Yb5Co4Si14 (P21/c): calculated and measured properties

Volume
- calculated, r2SCAN: 15.92 Å³/atom
- expt.: 15.66 Å³/atom (diffraction)